DFT results

When ZnBeS2 (Pna21) is calculated with GW (G0W0@r2SCAN), the theoretical min. direct gap is 5.25 eV, the quasiparticle renormalization factor Z at the VBM is 0.79, the Z_CBM is 0.82, the theoretical band gap including spin-orbit coupling is 5.23 eV and the theoretical direct band gap with SOC is 5.23 eV. When Y11Nb3O24 (P1) is calculated with HSE06, the theoretical min. direct gap is 4.88 eV and the theoretical band gap including spin-orbit coupling is 4.81 eV. We ran HSE06 on VP2O7 (P21/c) and found that its theoretical min. direct gap is 2.61 eV. When AlSnO(BO3) (Pnma) is calculated with HSE06, the theoretical min. direct gap is 3.66 eV, the theoretical band gap including spin-orbit coupling is 3.64 eV and the theoretical direct band gap with SOC is 3.64 eV. Experiment gives it a band gap of 3.69 eV (powder, UV/Vis diffuse reflectance). We ran HSE06 on SrCl2F2 (C2/m) and found that its theoretical min. direct gap is 4.57 eV and its theoretical band gap including spin-orbit coupling is 4.50 eV. We ran HSE06 on RaMg2(AsO4)2 (R-3) and found that its theoretical min. direct gap is 5.68 eV, its theoretical band gap including spin-orbit coupling is 5.60 eV and its theoretical direct band gap with SOC is 5.60 eV. When CaZn3F8 (Cm) is calculated with HSE06, the theoretical min. direct gap is 7.20 eV and the theoretical band gap including spin-orbit coupling is 6.40 eV. We ran HSE06 on YAG (YAG) (Ia-3d) and found that its theoretical min. direct gap is 6.25 eV and its theoretical band gap including spin-orbit coupling is 6.24 eV. Experimentally, it has a band gap of 6.6 eV (garnet) and a band gap of 8.0 eV. When C2H18MgN2O12S2 (P-1) is calculated with HSE06, the theoretical min. direct gap is 7.64 eV and the theoretical band gap including spin-orbit coupling is 7.54 eV. We ran HSE06 on Cr2VSe4 (C2/m) and found that its theoretical min. direct gap is 1.42 eV. We ran HSE06 on Tl3La3US8 (R-3m) and found that its theoretical min. direct gap is 2.57 eV. When Cu6IrO8Br (Fm-3m) is calculated with HSE06, the theoretical min. direct gap is 2.46 eV and the theoretical band gap including spin-orbit coupling is 2.44 eV.